First-principles data

crystal & symmetry & case & theory & remark & result & expt. \\
\hline
wurtzite zinc telluride & #186 & +1% biaxial strain in the (11-20) plane & HSE06 & - & calculated electronic band gap 2.05 eV & ZnTe (P63mc): band gap = 2.3 eV (nanostructure, micro-photoluminescence of single nanowires at room temperature) \\
LuTe (lutetium monotelluride) & #187 & - & PBEsol & without LO-TO splitting & maximum zone-center phonon frequency (no LO-TO splitting) 158 1/cm & - \\
RuSi (ruthenium monosilicide) & #62 & - & r2SCAN & - & density of states within about 0.2 eV of the Fermi energy 0.651 states/eV per atom; isotropic shear modulus μ (Hill approximation) 115.7 GPa; aggregate Young's modulus Y (VRH) 298.6 GPa; νH 0.290; longitudinal sound speed in the polycrystalline material 7.011 km/s; isotropic aggregate VS 3.810 km/s & - \\
YLa2Ga3 & #123 & - & PBEsol & - & compression modulus 63 GPa & - \\
InGa3Te3S & #156 & at 1.5 GPa & rVV10 & - & lowest Γ-point phonon frequency excluding acoustic modes (imaginary reported as negative) 22.11 1/cm & - \\
ZnSiAs2 (zinc silicon arsenide) & #160 & - & PBEsol & - & density of states within about 0.2 eV of the Fermi energy 0.150 states/eV per atom; unscreened plasma frequency along c 1.382 eV; mean ρ0 × λ over crystal directions 60.82 10⁻¹⁶ Ω m²; in-plane ρλ product 50.50 10⁻¹⁶ Ω m²; c-axis resistivity–mean free path product 102.9 10⁻¹⁶ Ω m²; Fermi velocity averaged over the Fermi surface 4.424 10⁵ m/s & - \\
Cu2Al7 & #162 & - & r2SCAN & doubtful & phonon contribution to the basal-plane electrical resistivity at 300 K 5.115 uOhm cm; λe-ph 0.387 & - \\
FeB-type TiSi & Pnma & - & r2SCAN & - & bulk resistivity at room temperature 20.7 uOhm cm & resistivity = 63 μΩ cm (orthorhombic) \\
GaNbO4 (gallium niobate) & #12 & - & r2SCAN & - & calculated min. direct gap 4.313 eV & - \\
ZrTi2GeO8 & #82 & - & PBEsol0 & - & calculated electronic band gap 4.96 eV & - \\
Zr2AgAl & #123 & +1.5% uniaxial strain along [110], other dimensions held & MS-B86bl & doubtful: the average over energy may be far from the value at the Fermi level itself, and can even change the other way & density of states within about 0.2 eV of the Fermi energy 0.813 states/eV per atom & - \\
SiP (silicon phosphide) & #166 & - & SevenNet-l3i5+D3(BJ) (machine-learned potential) & - & lowest Γ-point phonon frequency excluding acoustic modes (imaginary reported as negative) 84.01 1/cm & - \\
Si2CSn & #42 & +2.4% biaxial strain in the (001) plane & optB88-vdW & - & atomic volume 20.2 Å³ per atom & - \\
Na2AgCuTe2 & #187 & - & mBEEF & - & hole conductivity effective mass (directional harmonic mean) 0.140 m0 & - \\
Rb5CuSbAs & #160 & on the lattice of Cs5CuSbAs & PBEsol & without LO-TO splitting & maximum zone-center phonon frequency (no LO-TO splitting) 251 1/cm & - \\
BaSrMgSb2 & #36 & - & PBEsol & - & electron band mass 0.27 m0 & - \\
niobium gallium carbide MAX phase & - & +0.75% biaxial strain in the (0001) plane & HISS & - & calculated electronic band gap 0.00 eV & - \\
LaCuSi3 & I4mm & - & PBEsol & - & calculated electronic band gap 0.00 eV & - \\
In2Al5As4P3 & #160 & -1% biaxial strain in the (0001) plane & PET-OMAD-S (machine-learned potential) & - & energy relative to the unstrained structure 2.092 meV/atom; avg. in-plane stress (+ = tension) -1.473 GPa & - \\
K2Li4AsSb & Pmm2 & - & PBEsol+D3 & - & enthalpy of formation -0.58 eV atom⁻¹ & - \\
YPd2Al3 & #191 & +1.5% biaxial strain in the (10-10) plane & PET-OMat-S (machine-learned potential) & - & atomic volume 18.1 Å³ per atom & - \\
Sc4BiSb3 & Cmmm & - & MACE-MPA-0 (machine-learned potential) & - & compression modulus 64 GPa & - \\
alpha-quartz silica & - & +2% biaxial strain in the (0001) plane, other dimensions held & SCAN+rVV10 & - & energy relative to the unstrained structure 2.171 meV/atom; avg. in-plane stress (+ = tension) 1.777 GPa & - \\
Hf2ZrAl3 & #65 & - & rev-vdW-DF2 & - & density of states within about 0.2 eV of the Fermi energy 0.721 states/eV per atom & - \\